First-principles data

With HSE06, we obtain for monoclinic Nb2CrMn3Ru6 (C2/m) a computed VBM–CBM gap of 0.0 eV.
Calculations on rhombohedral Zr4AlN5 (R-3m) with MACE-MPA-0 (machine-learned potential) yield a formation energy per atom of -1.5 eV/atom.
With PBEsol, we obtain for InGaAl3Sb5 (R3m) (+3% biaxial strain in the (0001) plane) a strain-induced change in total energy of 17.51 meV/atom and an average in-plane stress (tensile positive) of 2.930 GPa.
With HSE06, we obtain for triclinic FeMn3Ni3 (P1) (on the lattice of FeMn3Pd3) a computed VBM–CBM gap of 0.0 eV.
With r2SCAN, we obtain for trigonal LaZrNbO6 (P-31c) (on the lattice of LaTiNbO6) a C13 of 134.9 GPa, a C33 of 187.3 GPa, a C44 of 65.66 GPa, a ν (Hill average) of 0.368, a polycrystalline longitudinal sound velocity of 6.672 km s⁻¹ and a transverse sound velocity vt of the polycrystalline aggregate of 3.049 km s⁻¹.
Calculations on trigonal Ca3SeTe2 (P-3m1) (on the lattice of Ca3STe2) with rSCAN yield a directionally averaged hole effective mass (harmonic mean) of 0.368 m_0.
When unstrained KPrS2 (R-3m) is measured, the volume is 27.77 Å³/atom (302 K, diffraction). Calculations on rhombohedral KPrS2 (R-3m) (-0.8% biaxial strain in the (0001) plane) with PBEsol yield a cell volume per atom of 26 Å³ per atom.
With r2SCAN+D3(BJ), we obtain for monoclinic LuInCl6 (C2/c) (remark: doubtful) a directionally averaged hole effective mass (harmonic mean) of 1.474 m_0.